DFT results

* MnZnS2 in Cm, -1.5% biaxial strain in the (010) plane: DFT (PBEsol) magnetic moment 0.0 μB per atom
* luzonite Ga3AlAs4 in P-43m: PET-OMAD-S (machine-learned potential) volume 23 Å³ per atom
* tetragonal Ga₃P₂As in #115, [100] axis strained uniaxially by +2.25%: GFN1-xTB (tight binding) energy relative to the unstrained cell 3.246 meV/atom, uniaxial stress, positive in tension 1.988 GPa
* tetragonal BaSr₂Sn₃O₉ in #123: DFT (PBE) volume 14 Å³ per atom
* Bi₂Sb₂S₃Te₂Se, free-standing 2D crystal: DFT (PBE) calculated band gap 0.8 eV
* tetragonal Ta₂O₅ in #139: SevenNet-l3i5 (machine-learned potential) volume 19 Å³ per atom; vs measured: Ta2O5 (Pmmm): volume 12.73 Å³/atom (diffraction)
* tetragonal LiFeP in #129, [110] axis strained uniaxially by +4.5%: DFT (PBEsol) (remark: doubtful) lattice constant c 5.777 Å; vs measured: unstrained LiFeP (anti-PbFCl structure, P4/nmm): a = 3.692, c = 6.031 Å
* Hf2TaS3Se3 in P3m1, -3.6% biaxial strain in the (0001) plane: DFT-LDA density of states within about 0.2 eV of the Fermi level 0.329 states/eV per atom
* rhombohedral YNbC₂ in #166: PET-OMat-S (machine-learned potential) (remark: without LO-TO splitting) highest zone-center phonon 646 cm⁻¹
* Al3GaO6 in Cm, +3% biaxial strain in the (010) plane: PET-OMAD-S (machine-learned potential) (remark: without LO-TO splitting) highest zone-center phonon 745 cm⁻¹
* GeSi9 in Cm, -1% uniaxial strain along [010]: DFT (PBEsol) hole mass (harmonic mean over directions) 0.209 m_e, energy relative to the unstrained cell 0.979 meV/atom, uniaxial stress, positive in tension -1.563 GPa
* cubic Pd₃Ge in #225, under 15 GPa pressure: SCAN density of states within about 0.2 eV of the Fermi level 0.414 states/eV per atom, mean Fermi velocity 8.081 10⁵ m/s